monoclinic BaIr₂S₄ in #11 was studied in a search for surface states (r²SCAN), where its computed energy by which filled surface states extend into the bandgap equals 0.00 eV. monoclinic B₃ON₂F in #14 was studied in r²SCAN+rVV10, where its energy above the lowest-energy combination of other phases equals 25 meV/atom. A (1 3 1)-oriented surface of orthorhombic RhPt₂ in #63 was studied in r²SCAN+rVV10, where its surface energy γ equals 2.2 J/m². Within HSE06, cubic Bi₃In₂Ga₃O₁₂ in #230 is found to have a computed energy band gap of 4.4 eV. Within r²SCAN+rVV10, orthorhombic ScInSe₃ in #36 is found to have a ρ of 4.95 g/cm3, an energy above the lowest-energy combination of other phases of 28 meV/atom and a cohesive energy per atom of 4.28 eV per atom. Within r²SCAN+rVV10, 4H-NbSe2 in P-6m2 is found to have an interlayer slip barrier per unit area of 1.62 meV/Å² and an interlayer slip barrier (harder-to-shear interface if there are two) of 1.91 meV/Å². Within r2SCAN, trigonal TiNb₃O₄ in #164 is found to have a V/N of 11 A^3/atom. Within HSE06 (on a learned potential's structures, which DFT didn't relax again where its forces were small, with any size correction from that potential's own relaxations, and in HSE06's lattice), corundum-type Mg₄Ta₂O₉ (ion: Cu, by: interstitial, directions: 1) is found to have a HSE06 diffusion barrier for interstitial copper along the most favourable path of 0.62 eV. Within r2SCAN, post-perovskite CaPtO₃ is found to have a V/N of 11 A^3/atom. When it is measured, the volume is 11.40 Å³/atom (diffraction). Within PBEsol, a (10-12)-oriented surface of hexagonal Ho₂ScHfB₈ in #191 is found to have a work function φ of 3.6 eV. triclinic Sm₃Hf(HO₂)(SeO₄)₄(OH)₄·3H₂O in #1 was studied in r²SCAN+rVV10 (remark: 4f moments left out), where its net spin moment equals 0.0 μB/atom. Within r2SCAN, tetragonal NbV₂O₆ in #136 is found to have an E_form of -2.8 eV per atom. tetragonal AcAg₁₆Ga₈Al₇Se₃₂ in #81 was studied in HSEsol, where its net spin moment equals 0.0 μB/atom. Within HSE06, orthorhombic potassium disilicate (K₂Si₂O₅) in #72 is found to have a computed energy band gap of 6.2 eV. Within r²SCAN+rVV10, tetragonal Fr₂CaAt₄ in #139 is found to have an E_form of -1.5 eV per atom. Within r2SCAN, tetragonal LiSr₂IrO₆ in #87 is found to have a V/N of 12 A^3/atom. tetragonal tantalum borate (TaBO₄) in #141 was studied in G0W0 from r²SCAN (with r²SCAN's spin-orbit coupling added), where its computed minimum direct band gap (G0W0+SOC) equals 5.67 eV and its computed offset of the smallest direct gap above the band gap in G0W0 with SOC equals 0.04 eV. Within r2SCAN, orthorhombic TaNbC in #29 is found to have an E_form of -0.6 eV per atom. Within r²SCAN+rVV10, a (0001)-oriented surface of rhombohedral Cd₂(OH)SCl in #166 is found to have a semilocal ionization energy of 6.99 eV and an E_vac − E_CBM (semilocal DFT) of 5.73 eV. Within RPBE, cubic CaYNi₄ in #216 (compare: mixture) is found to have an Eg (RPBE) of 0.00 eV. CoSO4 in Cmcm was studied in r²SCAN+U, at 300 K with vibrations, where its finite-temperature volume V at room temperature (r²SCAN+U, vibrations included) equals 11.31 A^3/atom. Measurements on CoSO4 (Pnma) find a volume of 11.45 Å³/atom (diffraction). Within r²SCAN+rVV10, tetragonal CeThO₄ in #141 is found to have an E_form of -4.0 eV per atom. tetragonal SrY₂Ga₂O₇ in #139 was studied in r²SCAN+rVV10, where its V/N equals 12 A^3/atom. tetragonal ScPt₄Al in #139 was studied in r2SCAN, where its E_form equals -1.1 eV per atom.